DFT-LDA run on C15 Au2Pb finished: volume = 20.6 Å³/atom; vs lab value: volume = 20.75 Å³/atom (diffraction)